DFT results

- L12 AuCu₃ in Pm-3m: SCAN electronic DOS in a window of about ±0.4 eV centered on the Fermi energy 0.279 states/eV per atom
- tetragonal ordered Si₂.₅Ge₁.₅C(100) surface in I-4m2, 7.2 Å slab: GGA-PBEsol WF 4.75 eV
- monoclinic ordered CdSe₀.₂Te₀.₈ in Cm: HSE06@PBE theoretical energy band gap 0.96 eV; vs experimental value: CdSe0.2Te0.8 (alloy, F-43m): band gap 1.43 eV (photoluminescence)
- TaW in Pm-3m, (110) surface, 11.5 Å film: GGA-PBE γ_surf 2.84 J m-2
- rhombohedral Bi₂FeLaO₆ in R3: GGA-PBE (remark: doubtful) hole eff. mass (directional harmonic avg.) 2.140 mₑ
- orthorhombic ordered In₀.₄Al₀.₆P(100) surface in Imm2, 6.0 Å slab: GGA-PBEsol electron affinity 4.94 eV
- rhombohedral ordered AlP₀.₅As₀.₅ in R3m, Al_P[0] (site 2 of 2), supercell of 32 atoms: GGA-PBE (remark: doubtful: the moment doesn't fit the electron count, so bands are partly filled on this k-mesh) M_tot per cell 0.625 μ_B, maximum local spin moment 0.062 μ_B
- orthorhombic BiCl₂CuS(100) surface in Cmcm, 6.0 Å slab: r2SCAN+D3(BJ) ionization energy 6.00 eV
- aluminum nitride (AlN), freestanding sheet: GGA-PBEsol ionization energy 5.42 eV
- orthorhombic ordered Hf₀.₇₅Zr₀.₂₅N(100) surface in Imm2, 4.8 Å slab: SevenNet-0 (machine-learned potential) γ_surf 2.11 J m-2
- cubic sodium thioarsenate (Na₃AsS₄) in I-43m, (001)-oriented surface, 14.0 Å slab: LDA electron affinity 4.45 eV
- cubic CInMn₃ in Pm-3m: LDA theoretical energy band gap 0.00 eV
- orthorhombic C₃GePb₂SiSn in Pmm2: LDA ΔHf 0.89 eV per atom
- Ta12SnGeSi2 in Fm-3: r²SCAN mean atomic volume 17.3 Å³ per atom
- rhombohedral indium(III) oxide(0001) surface, 9.7 Å slab: HSE06@PBE electron affinity 4.91 eV; vs experimental value: In2O3 (Ia-3): electron affinity 4.5 eV
- orthorhombic AlAu(001) surface in Pnma, 12.5 Å slab: LDA (remark: doubtful: it includes the strain energy of another functional's geometry) γ_surf 1.43 J m-2
- cubic Ca₂CrO₆Re in Fm-3m: SCAN (remark: doubtful) electronic DOS in a window of about ±0.4 eV centered on the Fermi energy 0.211 states/eV per atom, near-EF spin polarization -99.90 %, maximum local spin moment 2.559 μ_B
- cubic AgAlCuNi in F-43m, In_Al, substituted fraction x = 1/8: GGA-PBE unit-cell parameter a 6.050 Å, ⟨d⟩ from the doped site to its 8 NNs 2.712 Å, lattice volume change on a per-atom basis 1.753 %
- rhombohedral ordered AlAs₀.₅Sb₀.₅(11-20) surface in R3m, 8.5 Å slab: HSE06@PBE theoretical minimum direct energy gap 1.926 eV
- monoclinic nickel(II) tungstate (NiWO₄) in P2/c, (001)-oriented surface, 9.9 Å slab: GGA-PBE theoretical energy band gap 0.64 eV; vs experimental value: bulk NiWO4 (monoclinic wolframite, P2/c): band gap 3.0 eV (powder, 300 K, optical absorption)
- trigonal ordered W₀.₅Mo₀.₅Se₀.₅Te₁.₅ in P3m1, P_Se, substituted fraction x = 1/4: HSE06 (remark: doubtful) M_tot per cell 0.500 μ_B, maximum local spin moment 0.096 μ_B
- ilmenite-type magnesium metastannate in R-3, Ga_Mg, substituted fraction x = 1/8: GGA-PBEsol unit-cell parameter a 5.298 Å, cell length c 14.07 Å, ⟨d⟩ from the doped site to its 6 NNs 2.058 Å, lattice volume change on a per-atom basis 0.538 %
- monoclinic Cr₅W₂(110) surface in C2/m, 8.0 Å slab: GGA-PBE (remark: doubtful) electronic DOS in a window of about ±0.2 eV centered on the Fermi energy 1.059 states/eV per atom
- ZrTiSi4 in F222, (110) surface, 6.4 Å film: GGA-PBEsol electronic DOS in a window of about ±0.2 eV centered on the Fermi energy 0.558 states/eV per atom